DFT results

[DFT-PBE] WV2MoO10, two-dimensional crystal, +1% in-plane biaxial strain: electron affinity = 5.44 eV
[r2SCAN+SOC] Zr2AgIn (P4mm): computed bandgap energy = 0.00 eV
[PBEsol+U] TiVO4 (Cm), -1.2% (010) biaxial strain: highest spin magnetic moment among all atomic sites = 1.039 μ_B
[DFT (LDA)] K2WCl6 (Fm-3m), +1% (001) biaxial strain: computed bandgap energy = 0.00 eV
[DFT-PBE] Sn2CSe6 (C222), at 1.5 gigapascals: average volume per atom = 32.9 Å³ per atom
[r2SCAN+D3(BJ)] 4H-SnS2 (P63mc), +1.6% biaxial strain in the (0001) plane: average ε∞ = 7.323; vs experiment: unstrained SnS2 (P-3m1): electronic permittivity 5.7 (along c)
[r2SCAN+rVV10] ScB3P4 (Imm2), at 3 GPa: density of states N(E) averaged over approximately EF ± 0.2 eV = 0.463 states/eV per atom
[DFT-PBE] SnGeSi4N8 (Pm) (remark: doubtful): heat of formation = -0.60 eV atom⁻¹
[DFT-PBE] hcp Cd (remark: doubtful): mean Fermi speed = 13.41 10⁵ m/s
[CHGNet 0.3.0 (machine-learned potential)] ZrTiSi4 (Amm2), at 4 gigapascals: average volume per atom = 15.1 Å³ per atom
[DFT-PBE] HfNbTi2O8 (Cm), -0.75% (001) biaxial strain: average volume per atom = 13.2 Å³ per atom
[DFT-PBEsol] In2AlAs3 (P3m1), uniaxial [11-20] strain of -2.4%: energy relative to the unstrained structure = 4.224 meV atom⁻¹, stress along the uniaxial loading direction (positive for tension) = -2.074 GPa